First-principles data

Formula	Symmetry	System	measured	Method	Remark	Result
HfGeO4	P2/c, monoclinic	-	-	HSEsol	-	calculated E_gap 5.2 eV
ordered Cd0.2Zn0.8S	I-4m2, tetragonal	-	-	DFT-PBE	without LO-TO splitting	highest-frequency Γ mode without LO–TO splitting 317 cm^-1
TiMoSi4	P2/c, monoclinic	neutral V_Ti, simulation box of 24 atoms	-	LAK	-	D(E) averaged from about 0.4 eV below to about 0.4 eV above EF 0.331 states/eV per atom
PtGe	-	(010)-oriented slab, slab thickness of about 7 Å	-	DFT (r2SCAN)	-	electron work function 4.8 eV
CuPt-ordered GaP0.5As0.5	R3m, rhombohedral	S_As, on 1 of 7 sublattice sites	undoped GaP0.5As0.5 (alloy, F-43m): band gap = 2.0 eV (300 K)	PBE+D4	-	calculated largest energy gap near the Fermi level 1.026 eV; calculated electronic gap between occupied and empty levels 0.000 eV
ordered Si2.5Ge1.5C	C2, monoclinic	Bi_Ge (site 1 of 2), on 1 of 9 sublattice sites	-	PET-MAD-S 1.6+D3(BJ) (machine-learned potential)	-	ΔE_sub 1.8 eV
γ-SnF2 (001)	P41212, tetragonal	thickness t = 6.2 Å	-	DFT-PBEsol	-	γ_surf 0.4 J/m2
rhombohedral BaTiO3	-	-	static permittivity = 500 (trigonal perovskite, 173 to 203 K, approximate, below 100 MHz)	DFT (LDA)	-	low-frequency dielectric constant 82
ordered Si0.75Ge0.25	P-4m2, tetragonal	-	-	DFT (r2SCAN)	-	G_VRH 66.79 GPa; E_VRH 161.1 GPa; ΔH_mix from the Fd-3m end members Si and Ge 8.886 meV/atom; Hill-averaged Poisson ratio 0.206; vL (polycrystal) 7.569 km s⁻¹; speed of sound (shear waves, polycrystal) 4.606 km s⁻¹
TaWN2	P-6m2, hexagonal	-	-	DFT-PBEsol	-	a-axis length 2.888 angstrom; lattice parameter c 5.739 angstrom; density 15.73 g/cc; nearest-neighbor distance averaged over all atoms 2.193 angstrom; average nearest-neighbor distance around W (CN = 6) 2.187 angstrom
Co2ZrSi2 (100)	I4/mmm, tetragonal	thickness t = 3.7 Å	-	DFT-PBEsol	-	electron work function 4.7 eV
hexagonal WO3	P6/mmm, hexagonal	-	WO3 (P6/mmm): band gap = 2.81 eV (nanostructure, UV-vis diffuse reflectance)	SCAN	-	calculated largest energy gap near the Fermi level 0.814 eV; calculated electronic gap between occupied and empty levels 0.814 eV
Y2Sc2AlPN4	Imm2	-	-	DFT-PBEsol	-	a-axis length 3.427 angstrom; cell length b 4.537 angstrom; lattice parameter c 18.31 angstrom; density 4.452 g/cc; nearest-neighbor distance averaged over all atoms 2.205 angstrom; minimum nearest-neighbour distance 2.031 angstrom
SnSi2Ge3	P3m1	-	-	DFT-PBEsol	doubtful	D(E) averaged from about 0.2 eV below to about 0.2 eV above EF 0.062 states/eV per atom
1T-Sc2CCl2	P-3m1, trigonal	-	-	rVV10	-	calculated direct gap Eg,dir 1.120 eV
Zr4CAs4 (100)	I4/mmm, tetragonal	thickness t = 9.3 Å	-	DFT-PBE	-	electron affinity (EA) 4.2 eV
NiAs-type CrTe (11-20)	-	thickness t = 8.1 Å	-	DFT (r2SCAN)	-	net magnetization 2.0 Bohr magnetons per atom
ordered AlP0.4As0.6	R3m, rhombohedral	-	-	DFT-PBE	-	calculated largest energy gap near the Fermi level 1.403 eV; calculated electronic gap between occupied and empty levels 1.403 eV
Sc2InN3 (001)	Immm, orthorhombic	thickness t = 14.4 Å	-	DFT-PBEsol	-	nearest-neighbor distance averaged over all atoms 2.175 angstrom; slab thickness d between the centres of the outermost atoms 12.84 angstrom; minimum nearest-neighbour distance 2.120 angstrom
ordered CdS0.6Se0.4 (11-20)	R3m, rhombohedral	thickness t = 8.5 Å	-	DFT-PBE	-	electron affinity (EA) 4.4 eV
ordered Al0.5In0.5GaZnO4	Pm, monoclinic	-	-	MACE-MPA-0 (machine-learned potential)	-	E_form -2.0 eV per atom
ordered Si0.5Ge0.25Sn0.25	R3m, rhombohedral	-	-	r2SCAN+rVV10	-	calculated E_gap 0.2 eV
2H-MoTe2	P63/mmc, hexagonal	2D form, 3L	MoTe2 (P63/mmc): optical gap = 1.1 eV (nanostructure, 1 layer, absorption spectrum)	LDA (VWN)	-	calculated E_gap 0.8 eV
ordered Mg0.5Cd0.5O (110)	P4/mmm, tetragonal	thickness t = 9.2 Å	-	DFT-PBE	-	electron affinity (EA) 3.8 eV